Calculated properties

vanadium aluminum carbide MAX phase, -2% biaxial strain in the (0001) plane by r2SCAN -> density of states within about 0.2 eV of the Fermi level 0.496 states/eV per atom, energy relative to the unstrained cell 11.64 meV/atom, mean in-plane stress, positive in tension -8.338 GPa
MoWS$_{2}$Se$_{2}$ (Cm, No. 8), +1.6% uniaxial strain along [010], other dimensions held by HSE06@PBE -> calculated smallest direct gap 1.826 eV; vs experimental value: MoWS2Se2 (alloy, P63/mmc): optical gap 1.74 eV (nanostructure, UV-Vis absorbance)
Al$_{3}$As$_{2}$Sb (P3m1, No. 156), +0.75% uniaxial strain along [1-100] by SevenNet-l3i5 (machine-learned potential) -> volume 25.8 Å³/atom
molybdenum diselenide, atomically thin sheet by r2SCAN -> mean in-plane Young's modulus of the sheet 110.7 N/m
ZnCdTe$_{2}$ (P3m1, No. 156) by PBEsol -> mean electron mass 0.07 m_e
Sb2Se3 (Pnma), -1.5% uniaxial strain along [010] by HSE06@PBE -> calculated band gap 1.11 eV; vs experimental value: unstrained Sb2Se3 (orthorhombic, (Sb2Se3)n ribbons along c, Pnma): band gap 1.29 eV (single crystal, 300 K, optical absorption)
H2SeO3 (P1), at 4 GPa by GLLB-SC (remark: doubtful: the k-points may have missed a band edge, or a crossing of bands) -> mean electron mass 1.17 m_e
CoNiC4 (R-3m) by r2SCAN -> density of states within about 0.2 eV of the Fermi level 0.513 states/eV per atom
In$_{4}$P$_{3}$As (P3m1, No. 156) by PBEsol (remark: without LO-TO splitting) -> top optical phonon 325 cm-1
BiSbS$_{3}$ (Immm, No. 71), at 4 GPa by r2SCAN+D3(BJ) -> density of states within about 0.2 eV of the Fermi level 0.281 states/eV per atom
HfSi$_{5}$N$_{8}$ (R-3m, No. 166) by SevenNet-l3i5+D3(BJ) (machine-learned potential) -> shear modulus (Hill average) 180.3 GPa, Young's modulus (Hill average) 450.8 GPa, elastic constant C11 549.6 GPa, elastic constant C12 179.2 GPa, elastic constant C13 166.4 GPa, elastic constant C33 585.6 GPa
NiPdSi (P-62m, No. 189), +4.5% uniaxial strain along [0001], other dimensions held by PBEsol (remark: doubtful) -> energy relative to the unstrained cell 16.98 meV/atom
Ti$_{3}$Nb$_{2}$N$_{5}$ (I4/mmm, No. 139), +2% uniaxial strain along [100] by rSCAN -> density of states within about 0.2 eV of the Fermi level 0.449 states/eV per atom
WC-type niobium nitride, +0.5% uniaxial strain along [0001] by r2SCAN -> volume 10.9 Å³/atom; vs experimental value: unstrained NbN (P-6m2): volume 10.44 Å³/atom (diffraction)
AlFeN$_{2}$O$_{8}$ (C2, No. 5) by SCAN -> net moment 0.42 μB/atom
SnSi5 (P3m1) by HSE06 -> calculated smallest direct gap 0.952 eV